When HgIn2SnI4 (C2/m) is calculated with DFT (r2SCAN), the volume is 38.6 Å³/atom. We ran hybrid DFT (HSE06) on Sr$_2$CdO$_3$ (P$\bar{3}$m1) and found that its computed minimum direct band gap is 3.664 eV. We ran HISS+SOC on Cu$_2$HgSiSe$_2$Te$_2$ (C2) and found that its electron band mass is 0.12 m0. When GaAl$_6$BN$_8$ (F$\bar{4}$3m) (at 4.5 GPa) is calculated with hybrid DFT (HSE06), the computed VBM–CBM gap is 4.51 eV. When LaSc$_2$In$_3$ (P4/mmm) is calculated with DFT-PBEsol, the bulk modulus B$_0$ is 66 GPa. When RbO$_4$Cl (I$\bar{4}$2m) is calculated with MACE-MPA-0 (machine-learned potential), the heat of formation is -0.82 eV/atom. Experiment gives RbO4Cl (Pnma) a formation enthalpy of -437.2 kJ/mol (298.15 K, evaluated thermochemical table). We ran PET-OMat-S (machine-learned potential) on LaTi$_2$Si$_4$ (I4/mmm) (remark: without LO-TO splitting) and found that its top zone-centre optical mode is 369 cm^-1. We ran DFT (LDA) on VZnBr$_4$ (C2/m) (remark: not the ground state) and found that its largest local magnetic moment (spin contribution) is 2.558 μ_B and its harmonic average of the effective mass of holes over crystal directions is 1.651 m0.